| Formula | Symmetry | System | Method | Remark | Result | lab value |
|---|---|---|---|---|---|---|
| elemental iodine | I4/mmm | external pressure of 6 GPa | GAM | - | theoretical energy gap 0.00 eV | I (Cmce) at ambient pressure: band gap 1.25 eV |
| Ir2SrO6 | P-31m | uniaxially strained by +0.75% along [0001] | DFT-r2SCAN | - | lattice parameter a 5.298 Å; unit cell dimension c 5.239 Å; calculated density 7.406 g/cm³; ⟨dNN⟩ 2.031 Å; smallest first-neighbour distance of oxygen 1.967 Å; longest O–X distance (X = first-shell neighbor) 1.967 Å | - |
| NiCO3 | R-3c | +1% uniaxial strain along [1-100] | SCAN | not the ground state | largest on-site spin moment 1.718 μ_B | NiCO3 (R-3c): ordered moment 1.9 μB (for Ni, at 4.5 K, by neutron diffraction, on a powder) |
| C2H6Cl2SO | P2_1 | external pressure of 2 GPa | r2SCAN+D3(BJ) | - | lattice parameter a 5.382 Å; lattice parameter b 6.728 Å; unit cell dimension c 7.586 Å; calculated density 1.851 g/cm³; ⟨dNN⟩ 1.339 Å; smallest first-neighbour distance of hydrogen 1.083 Å | - |
| IrCo3Ti4P4 | P-43m | lattice parameters set to Ti4Co3IrAs4 values | DFT-PBEsol | - | median of the optical transition energies 3.150 eV | - |
| BiSrF6 | R-3m | external pressure of 8 GPa | SCAN | - | electronic DOS in a window of about ±0.2 eV centered on the Fermi energy 0.330 states/eV per atom | - |
| Ge4Si7C | P3m1 | ε_biax = -1.5% in the (0001) plane | PET-MAD-S 1.6 (machine-learned potential) | - | strain energy per atom 5.468 meV atom⁻¹; average in-plane stress (tensile positive) -3.105 GPa | - |
| AgScCa2S4 | P2/m | uniaxially strained by +1.2% along [100] | DFT-PBEsol | - | reciprocal of the direction-averaged inverse hole effective mass 0.529 mₑ; strain energy per atom 0.780 meV atom⁻¹; σ (uniaxial, tension positive) 1.099 GPa | - |
| beta-ZnNi | Pm-3m | - | DFT-HSE06 | - | electronic DOS in a window of about ±0.2 eV centered on the Fermi energy 0.469 states/eV per atom; average band velocity magnitude at EF 5.843 10⁵ m/s | - |
| Pt2NbS4Se2 | C2/m | - | GFN1-xTB (tight binding) | - | electronic DOS in a window of about ±0.2 eV centered on the Fermi energy 0.743 states/eV per atom | - |
| vanadium(IV) oxyfluoride | Imm2 | 90° spiral spin structure | HSE06+D3(BJ) | - | theoretical energy gap 3.57 eV | - |
| Sn2Cr | P6_222 | ε_biax = +1.5% in the (0001) plane | PBEsol+DMFT | - | theoretical energy gap 0.00 eV | - |
| LuScTa2O8 | P2 | -0.75% biaxial strain in the (100) plane | DFT-r2SCAN | - | volume 12.0 A^3/atom | - |
| Ga2NbTa2 | P4/mbm | - | HSEsol | - | theoretical energy gap 0.00 eV | - |
| Cr2OSBr2 | Pmmn | external pressure of 0.5 GPa | TM | - | total magnetic moment per atom 1.00 μ_B/atom | - |
| Al2La4O | I4/mmm | - | DFT-r2SCAN | - | volume 28.9 A^3/atom | - |